Calculated properties

LaOs3Al2 (space group P6/mmm, #191) by DFT (r2SCAN) -> volume 17.7 Å³ per atom
Pb2OF2 (space group Cmme) by DFT (r2SCAN) -> volume 19.7 Å³ per atom; vs measured: Pb2OF2 (P42/nmc): volume = 19.02 Å³/atom (diffraction)